Simulation summary

1. tetragonal sodium lanthanum zirconium oxide (NaLaZr2O6) in I-42m, -1% isotropic strain within the (001) plane: PET-MAD-S 1.6+D3(BJ) (machine-learned potential) energy difference ΔE with respect to the unstrained lattice 2.526 meV/atom, mean in-plane stress σ∥ (positive = tensile) -3.090 GPa
2. hexagonal Mg2MoP2F in P-6m2: PET-MAD-S 1.6 (machine-learned potential) ΔEf -1.2 eV per atom
3. orthorhombic cobalt nickel boride (CoNiB) in Fmmm, -3.6% isotropic strain within the (100) plane: GGA-PBEsol near-Fermi-level density of states (DOS, window half-width ≈ 0.2 eV) 0.836 states/eV per atom, degree of spin polarisation around EF -25.94 %, largest local magnetic moment (spin contribution) 0.547 Bohr magnetons, energy difference ΔE with respect to the unstrained lattice 40.62 meV/atom, mean in-plane stress σ∥ (positive = tensile) -22.08 GPa
4. Cd2SeTe in P3m1: HSE06@PBE calculated minimum vertical band gap 0.936 eV
5. tetragonal cesium silver fluoride (CsAgF3) in I4/mcm, -2.4% isotropic strain within the (100) plane: r²SCAN c 8.519 Å, ρ_calc 5.779 g cm⁻³, nearest-neighbor distance averaged over all atoms 2.306 Å, shortest bond length from Ag to its first coordination sphere 2.104 Å, longest center-to-vertex distance in the Ag coordination polyhedron 2.130 Å, strain component in the direction normal to (100) 2.837 % [measured: unstrained CsAgF3 (I4/mcm): a = 6.489, c = 8.52 Å (powder, X-ray diffraction)]
6. orthorhombic ordered Hf0.25Zr0.25Ti0.5O2 in Pmm2, uniaxial strain ∥ [001]: +3.6%: GGA-PBEsol volume per atom 13 Å3/atom
7. hieratite (K2SiF6): r²SCAN volume per atom 14 Å3/atom [measured: volume = 14.99 Å³/atom (diffraction)]
8. rhombohedral magnesium tin nitride (MgSnN2) in R3m: GGA-PBE ΔEf -0.2 eV per atom
9. orthorhombic gallium aluminum nitride (GaAl2N3) in Immm, +2% biaxial strain in (001), no Poisson relaxation: HSE06@PBE calculated electronic band gap 3.4 eV [measured: GaAl2N3 (alloy, P63mc): band gap = 4.87 eV (film, optical transmittance and reflectance)]
10. Bi2O2Te in I4/mmm: GGA-PBEsol near-Fermi-level density of states (DOS, window half-width ≈ 0.2 eV) 0.046 states/eV per atom, Voigt–Reuss–Hill shear modulus 38.35 GPa, VRH-averaged elastic modulus E 99.32 GPa, second-order elastic constant C11 146.8 GPa, second-order elastic constant C12 74.69 GPa, second-order elastic constant C13 50.08 GPa
11. orthorhombic silver sodium chloride (AgNa4Cl5) in Immm: GGA-PBEsol lattice parameter a 3.951 Å, unit-cell parameter b 5.561 Å, c 19.56 Å, ρ_calc 2.914 g cm⁻³, nearest-neighbor distance averaged over all atoms 2.760 Å, shortest bond length from Cl to its first coordination sphere 2.733 Å
12. monoclinic zinc tin oxide (ZnSnO3) in C2/m: HSE06@PBE calculated electronic band gap 2.3 eV [measured: ZnSnO3 (R-3): band gap = 3.7 eV (powder, optical absorption)]
13. cubic W3Al intermetallic in Pm-3n: r²SCAN ΔEf -0.1 eV per atom
14. CsKAgSbCl6 in F-43m: optB88-vdW harmonic mean of the directional hole effective masses 0.398 m_e
15. In2PAs in P-4m2: PBE+D3 (remark: doubtful: so small a gap may close between the k-points) calculated electronic band gap 0.0 eV
16. hexagonal ordered FeSe0.5S0.5 in P-6m2, lattice fixed to that of Ti2SeS: GGA-PBEsol nearest-neighbor distance averaged over all atoms 2.464 Å, average nearest-neighbor distance at the 6-coordinate Fe site 2.514 Å